Computed values

Calculations on L12 SnNi3 [Pm-3m] with DFT-LDA yield a volume of 12.1 Å³/atom. Experiment gives it a volume of 13.03 Å³/atom (diffraction).
With PET-OMAD-S (machine-learned potential), we obtain for CdSeO3 [Pnma] ((010) biaxial strain, ε = +0.8%) a volume of 13.6 Å³/atom. As measured, unstrained CdSeO3 (Pnma) has a volume of 13.43 Å³/atom (298 K, diffraction).
Calculations on Si3P4 [I-43d] with GGA-PBE yield a volume of 18.8 Å³/atom.
With DFT-LDA, we obtain for CaF2-type CoSi2 (ε_[111] = +1%, uniaxial) a volume of 12.4 Å³/atom. As measured, unstrained CoSi2 (Fm-3m) has a volume of 12.87 Å³/atom (diffraction).